First-principles data

r²SCAN predicts that Fe4Li3O8Sb (C2/m, monoclinic) has a highest spin moment of any atom of 3.620 Bohr magnetons.

PBEsol gives BFeO3 (R-3c, rhombohedral) (on the lattice of ScBO3) a highest spin moment of any atom of 3.904 Bohr magnetons. When unstrained BFeO3 (R-3c) is measured, the ordered moment is 4.7 μB (for Fe, at 77 K).